r²SCAN+rVV10 run on Ba2YInSe5 (Cmc2_1) finished: calculated band gap Eg = 1.58 eV [experiment: band gap 2.31 eV (powder, diffuse reflectance)]
DFT-r2SCAN run on kesterite CZGSe (remark: signs depend on the cell's orientation) finished: piezoelectric coefficient d14 = 0.0 pC/N, piezoelectric coefficient d15 = -1.1 pC/N, piezoelectric coefficient d31 = -0.4 pC/N, piezoelectric coefficient d36 = -1.1 pC/N
r²SCAN+rVV10 run on RbCu2I3 (Cmcm) finished: cell volume per atom = 33.0 Å³/atom
r²SCAN with spin–orbit coupling run on CuScSeS (C2/m), valence-band holes (remark: The undoped crystal's own electrons and holes change the coefficient by 10 μV/K or more up to 10¹⁸ per cm³ at 900 K, and the second set's often at heavier doping and lower temperature too. Those values hang on the gap, and on giving electrons and holes the same relaxation time. r2SCAN usually makes a gap too narrow. HSE06 gives these bands a gap of 1.63 eV) finished: Seebeck coefficient at 300 K and a carrier concentration of 1e+18 cm⁻³ = 403 uV/K, Seebeck coefficient at 300 K and a carrier concentration of 1e+19 cm⁻³ = 215 uV/K, Seebeck coefficient at 300 K and a carrier concentration of 1e+20 cm⁻³ = 91 uV/K, Seebeck coefficient at 300 K and a carrier concentration of 1e+21 cm⁻³ = 61 uV/K
DFT-r2SCAN run on samarium(III) arsenate (SmAsO4) (I4_1/amd), T = 600 K finished: 50% thermal conductivity accumulation frequency at 100 nm grain size = 76 cm^-1, 90% thermal conductivity accumulation frequency at 100 nm grain size = 244 cm^-1
r²SCAN+rVV10 run on Ba2GaBiO (P2_1/m), T = 300 K finished: median heat-carrier MFP = 33 nm, median group velocity vg of the heat carriers = 1.7 km s⁻¹, thermal-conductivity-weighted median phonon lifetime = 17 ps
DFT-r2SCAN run on L21 YAg2In finished: superconducting energy gap = 0.018 meV, London penetration length = 48 nm, superconducting coherence length = 6300 nm, phonon-enhanced Sommerfeld coefficient = 4.6 mJ/(K² mol of formula units), total DOS at the Fermi level (both spins) = 0.35 per eV per atom, plasma frequency = 4.9 eV
DFT-r2SCAN run on thulium oxysulfide (Tm2O2S) (P-3m1), T = 600 K finished: 3rd-order/2nd-order force ratio in percent for thermal displacements with classical statistics = 20, % of heat-carrying phonon scattering from 4ph processes = 9, percentage of lattice thermal conductivity from wave-like tunnelling = 2
DFT-r2SCAN run on K2BiNpO6 (Fm-3m) (remark: has imaginary modes; without LO-TO splitting) finished: highest optical phonon frequency at Γ = 728 cm^-1
HSE06 with spin–orbit coupling run on strontium bromide (SrBr2) (Pnma), valence-band holes finished: Seebeck coefficient at 300 K and a carrier concentration of 1e+18 cm⁻³ = 624 uV/K, Seebeck coefficient at 300 K and a carrier concentration of 1e+19 cm⁻³ = 428 uV/K, Seebeck coefficient at 300 K and a carrier concentration of 1e+20 cm⁻³ = 248 uV/K, Seebeck coefficient at 300 K and a carrier concentration of 1e+21 cm⁻³ = 102 uV/K
DFT-r2SCAN run on LaYbS3 (Pnma), T = 600 K finished: 50% thermal conductivity accumulation frequency at 100 nm grain size = 46 cm^-1, 90% thermal conductivity accumulation frequency at 100 nm grain size = 121 cm^-1
r²SCAN+rVV10 and r²SCAN run on ZrSiTe4 (Cmc2_1) finished: single-crystal elastic constant C11 = 94.2 GPa, single-crystal elastic constant C12 = 13.9 GPa, single-crystal elastic constant C13 = 14.3 GPa, single-crystal elastic constant C22 = 32.0 GPa, single-crystal elastic constant C23 = 16.3 GPa, single-crystal elastic constant C33 = 80.0 GPa